DFT results

Q: What does HSE06 give for monoclinic Ba2SrCu6Ga3 (C2/m) (remark: doubtful)?
A: The density of states within about 0.4 eV of the Fermi level is 0.469 states/eV per atom.

Task: estimate the rVV10 result for 1T-TiS2 (uniaxially strained by -2% along [11-20]).
Answer: volume 19.3 Å³/atom
Measurements on unstrained TiS2 (P-3m1) find a volume of 18.96 Å³/atom (diffraction).

Q: What does r2SCAN give for monoclinic Na2MgZrTe4 (P2/m)?
A: The volume is 29.1 Å³/atom.

Q: What does r2SCAN give for tetragonal LaTiBN (P4/nmm)?
A: The volume is 15.4 Å³/atom.

Task: estimate the MS1 result for orthorhombic MoAl (Cmmm).
Answer: volume 15.1 Å³/atom

Task: estimate the PBEsol result for hexagonal TaSn (P6/mmm).
Answer: resistivity from phonons at 300 K (in the basal plane) 28.38 μΩ cm, resistivity from phonons at 300 K (along c) 94.25 μΩ cm, electron-phonon coupling constant λ 0.374 and electrons' mean free path at 300 K 5.887 nm

Task: estimate the PET-MAD-S 1.6 (machine-learned potential) result for tetragonal RbNaS (P4/nmm) (uniaxially strained by +0.5% along [001]).
Answer: volume 27.6 Å³/atom
Experimentally, unstrained RbNaS (P4/nmm) has a volume of 27.78 Å³/atom (diffraction).

Task: estimate the PBEsol result for tetragonal CuAgSn (P4/nmm).
Answer: density of states within about 0.2 eV of the Fermi level 0.390 states/eV per atom, shear modulus (Hill average) 13.65 GPa, Young's modulus (Hill average) 38.87 GPa, elastic constant C11 109.6 GPa, elastic constant C12 62.39 GPa and elastic constant C13 72.78 GPa

Task: estimate the r2SCAN result for Ba3Sr4O7 (Immm).
Answer: static permittivity 36.5

Task: estimate the PBEsol result for orthorhombic ordered Na2Se0.5S0.5 (Pmmn) (2:2 superlattice).
Answer: bulk modulus 28 GPa

Q: What does r2SCANh give for tetragonal ordered In0.5Al0.5P (P-4m2) ((100) in-plane biaxial strain of -3%)?
A: The calculated smallest direct gap is 1.766 eV.
In experiments on In0.5Al0.5P (alloy, F-43m), the smallest direct gap is 2.61 eV (film, 6e+17 carriers per cm³, p-type cladding layer in laser structure, photoreflectance).

Q: What does LAK give for monoclinic Zn2Sn2Bi3As (C2) (remark: doubtful: it includes the strain energy of another functional's geometry)?
A: The energy of formation is -0.02 eV/atom.

Task: estimate the PBEsol result for triclinic CdAl2SeTe3 (P1) (uniaxially strained by -1.5% along [010]).
Answer: lowest optical phonon at the zone centre (negative if imaginary) 51.70 cm⁻¹, mean electronic relative permittivity 8.024 and long-wavelength refractive index (mean over directions) 2.833

Q: What does PET-OMat-S+D3(BJ) (machine-learned potential) give for trigonal ZrSn2S3Se3 (P3m1)?
A: The elastic constant C44 is 8.57 GPa and the Poisson's ratio (Hill average) is 0.253.

Task: estimate the OFR2 result for monoclinic NaLiCdI4 (P2/m) (remark: doubtful).
Answer: hole mass (harmonic mean over directions) 0.956 m_e

Task: estimate the PET-OMAD-S (machine-learned potential) result for tetragonal Ta2TiC3 (I4/mmm).
Answer: shear modulus (Hill average) 169.9 GPa, Young's modulus (Hill average) 426.8 GPa, elastic constant C11 508.6 GPa, elastic constant C12 246.3 GPa, elastic constant C13 123.7 GPa and elastic constant C33 618.1 GPa

Q: What does r2SCAN give for SiC (Imm2) (+1.6% biaxial strain in the (100) plane)?
A: The volume is 11.2 Å³/atom.
Measurements on unstrained SiC (24-layer polytype, R3m) find a volume of 10.37 Å³/atom (diffraction).

Task: estimate the HISS result for TaNb3Ni2 (Amm2) (-0.8% biaxial strain in the (100) plane).
Answer: volume 15.1 Å³/atom

Q: What does PET-OMat-S (machine-learned potential) give for tetragonal ScHfSb (P4/nmm)?
A: The energy of formation is -0.65 eV/atom.

Q: What does PET-OMAD-S (machine-learned potential) give for tetragonal RhSn2 (I4/mcm)?
A: The lowest optical phonon at the zone centre (negative if imaginary) is 61.37 cm⁻¹.

Task: estimate the WC result for tetragonal ZrTa5Pt2 (P-4m2) (remark: doubtful: it includes the strain energy of another functional's geometry).
Answer: energy of formation -0.44 eV/atom

Task: estimate the HSE06 result for rhombohedral ordered Ga0.625Al0.375N (R3m).
Answer: energy of formation -0.89 eV/atom

Task: estimate the SCAN+rVV10 result for rhombohedral ordered Sc0.5In0.25Ga0.25N (R3m) (uniaxially strained by +1.6% along [0001]).
Answer: energy relative to the unstrained cell 3.256 meV/atom and uniaxial stress, positive in tension 6.332 GPa

Task: estimate the B3PW91 result for hexagonal GaBNAs (P-6m2) ((0001) in-plane biaxial strain of +1%).
Answer: calculated band gap 0.88 eV